Calculated properties

Compound & Symmetry & System & Method & Calculated smallest direct gap [eV] & experiment \\
\hline
spinel CdIn2O4 & Fd-3m & - & PBE0@PBE & 3.063 & - \\
TaNbO5 & P2/m & +2.4% biaxial strain in the (001) plane & HSE06@PBE & 4.500 & - \\
orthorhombic SiS2 & - & - & HSEsol & 4.124 & - \\
Cu2 Ga1 In1 O4 & P-3m1 & - & GW (G0W0 from PBE) & 2.063 & - \\
Cl1 N1 Zr1 & - & isolated sheet, strained -2.4% along both in-plane axes & WC & 1.968 & - \\
monoclinic GaAlO3 & C2/m & +1.8% [010]/[001] shear strain & HSE06@PBE & 5.367 & GaAlO3 (alloy, R-3c): band gap = 6.45 eV (film, XPS energy-loss onset) \\
Ge1 Hf1 O12 Si4 & C2 & under 3 GPa & HSE06 hybrid DFT & 6.717 & - \\
2H-WTe2 & - & -4.5% (0001) biaxial strain & vdW-DF2 & 1.127 & - \\
O6 Si2 Ti1 & C222 & under 2 GPa & HSE06 hybrid DFT & 6.222 & - \\
Al4 As2 N1 P1 & I-4 & - & LAK & 1.697 & - \\
As1 Ga4 P3 & P3m1 & - & HSE06+D3(BJ) & 1.718 & - \\
Hf1 O8 Si1 Sn2 & Cmm2 & - & DFT-LDA & 1.801 & - \\
brookite TiO2 & Pbca & +5.4% [010]/[001] shear strain & HSE06 hybrid DFT & 3.912 & unstrained TiO2 (brookite, Pbca): band gap = 3.2 eV \\
SnPtS4 & Imma & +3% shear strain between [100] and [010] & DFT (PBEsol) & 0.980 & - \\
alpha-cristobalite-like CO2 & - & - & GW (G0W0 from PBE) & 9.807 & - \\
S3 Se2 Zn5 & R3m & - & r2SCAN meta-GGA & 2.150 & - \\
GeSi2O6 & C2 & - & GW (G0W0 from PBE) & 8.061 & - \\
rock-salt CaTe & Fm-3m & - & HSE06 hybrid DFT & 3.505 & - \\
LiAgTa2O6 & R32 & +3% biaxial strain in the (0001) plane, other dimensions held & HSE06@PBE & 3.992 & - \\
Na4 O5 Te1 & P-1 & - & DFT (PBE) & 2.088 & - \\
Mg1 O6 Y2 Zr1 & P21/c & - & HSE06@PBE & 5.947 & - \\
CaSe2 & I4/mmm & - & r2SCAN meta-GGA & 0.926 & - \\
Ge1 O4 Ti1 & F-43m & keeping the GeSiO4 lattice & r2SCAN meta-GGA & 5.965 & - \\
Br2 Cl1 Cs1 Pb1 & P4/mmm & uniaxial strain ε = -4.5% along [100] & DFT-LDA & 0.770 & unstrained Br2 Cl1 Cs1 Pb1 (alloy, Pnma): band gap = 2.59 eV \\
Ba1 Hf2 O6 Sr1 & P4/mmm & -1% (001) biaxial strain & HSE06@PBE & 5.662 & - \\
CsRbH2 & R-3m & - & HSE06@PBE & 3.423 & - \\
Hf2 Pt2 S7 Se1 & Cm & - & DFT (PBE) & 0.820 & - \\
Ba1 Hf1 O6 Sn1 Sr1 & Pmmm & uniaxial strain ε = -1.6% along [010] & DFT-LDA & 3.437 & - \\
wurtzite CdTe & - & - & RPBE & 0.939 & CdTe (P63mc): band gap = 1.47 eV (film, UV-Vis absorption) \\
Cd1 Te4 Zn3 & P-43m & - & PBE+D3 & 1.043 & - \\
Ag1 Br6 K2 Sb1 & Fm-3m & - & rVV10 & 1.896 & - \\
Al1 Cu2 Ga1 O4 & P-3m1 & - & HSE06 hybrid DFT & 3.918 & - \\